PrB2C2 (P4/mbm): theory against experiment

### Volume
| source | value | notes |
|---|---|---|
| expt. | 11.07 Å³/atom | diffraction |
| r2SCAN+rVV10 | 11.25 Å³/atom | calculated |
| r2SCAN | 11.32 Å³/atom | calculated |